cubic C (Fd3̄m, #227) by rev-vdW-DF2 → mean atomic volume 5.7 Å^3/atom; vs lab value: volume = 5.67 Å³/atom (323 K, diffraction)
monoclinic TaV₂TiO₈ (Pm, #6) by PBEsol → mean atomic volume 10.5 Å^3/atom
Si by PET-MAD-S 1.6 (machine-learned potential) → mean atomic volume 20.2 Å^3/atom; vs lab value: volume = 20.02 Å³/atom (298 K, diffraction)
trigonal ZnHg₂S₂Se (P3m1, #156) by Stillinger-Weber (force field) → mean atomic volume 24.2 Å^3/atom
α-V₂O₅ by PET-OMat-S+D3(BJ) (machine-learned potential) → mean atomic volume 13.0 Å^3/atom; vs lab value: volume = 12.80 Å³/atom (292 K, diffraction)
tetragonal IrCoSi₄ (P4/mmm, #123) by PET-OMat-S (machine-learned potential) → mean atomic volume 14.2 Å^3/atom
rhombohedral AlGaSe₃ (R32, #155) by MACE-MPA-0 (machine-learned potential) → mean atomic volume 21.5 Å^3/atom
monoclinic HfSSe (C2/m, #12) by PET-OMat-S+D3(BJ) (machine-learned potential) → mean atomic volume 23.1 Å^3/atom
monoclinic SnSiGe₂O₈ (P2, #3) by PBEsol → mean atomic volume 9.5 Å^3/atom
monoclinic Co₄Mn₂WMoP₄ (Pm, #6) by SevenNet-l3i5 (machine-learned potential) → mean atomic volume 11.7 Å^3/atom
RuV2WO10 (Pmn21) by r²SCAN → mean atomic volume 15.4 Å^3/atom
tetragonal GaInTl₂Se₄ (I4̄2m, #121) by MACE-MPA-0 (machine-learned potential) → mean atomic volume 29.2 Å^3/atom
trigonal Na₃KTe₂O₆ (P3̄, #147) by MACE-MPA-0 (machine-learned potential) → mean atomic volume 16.8 Å^3/atom
willemite-II Si₃N₄ (I4̄3d, #220) by PET-OMAD-S+D3(BJ) (machine-learned potential) → mean atomic volume 9.5 Å^3/atom; vs lab value: Si3N4 (P63/m): volume = 10.39 Å³/atom (150 K, diffraction)
wolframite-type ScTaO4 (P2/c) by MACE-MPA-0+D3(BJ) (machine-learned potential) → mean atomic volume 11.8 Å^3/atom
MnNiAs (F-43m) by PBE → mean atomic volume 15.0 Å^3/atom
tetragonal Al₂CoRh (P4/mmm, #123) by PBE → mean atomic volume 12.6 Å^3/atom
monoclinic ordered Ge₀.₇₅Si₁.₂₅C (Pm, #6) by r²SCAN → mean atomic volume 13.6 Å^3/atom
fluorite-type CuAl₂ by PET-OMAD-S (machine-learned potential) → mean atomic volume 15.7 Å^3/atom; vs lab value: CuAl2 (I4/mcm): volume = 14.96 Å³/atom (diffraction)
orthorhombic ordered Sn₀.₅Ge₀.₅Se (Pmc2₁, #26) by LDA → mean atomic volume 23.7 Å^3/atom
trigonal Ti₃GeO₈ (P3m1, #156) by MACE-MPA-0 (machine-learned potential) → mean atomic volume 23.9 Å^3/atom
rhombohedral In₅N₂P₃ (R3m, #160) by r²SCAN → mean atomic volume 21.5 Å^3/atom
triclinic AlGa₃InBP₆ (P1, #1) by GFN1-xTB (tight binding) → mean atomic volume 20.7 Å^3/atom
SnSiGe2 (P-4m2) by PET-OMat-S (machine-learned potential) → mean atomic volume 25.7 Å^3/atom
triclinic GeC₃Si₁₆ (P1, #1) by SevenNet-l3i5 (machine-learned potential) → mean atomic volume 17.1 Å^3/atom
rhombohedral Ga₂MgO₄ (R3m, #160) by MACE-MPA-0 (machine-learned potential) → mean atomic volume 10.6 Å^3/atom
ScAlNb2O8 (C222) by r²SCAN → mean atomic volume 12.3 Å^3/atom
hexagonal ZrSiC₂ (P6₃mc, #186) by PBEsol → mean atomic volume 13.1 Å^3/atom
monoclinic NiRuGe₂ (P2₁, #4) by MACE-MPA-0 (machine-learned potential) → mean atomic volume 13.7 Å^3/atom
trigonal AlInAsSb (P3m1, #156) by PBE → mean atomic volume 29.8 Å^3/atom
tetragonal Bi₂HfSrSb₄ (P4/mmm, #123) by PBEsol → mean atomic volume 27.2 Å^3/atom
Ni2Ag3 (C2/m) by EAM (force field) → mean atomic volume 15.1 Å^3/atom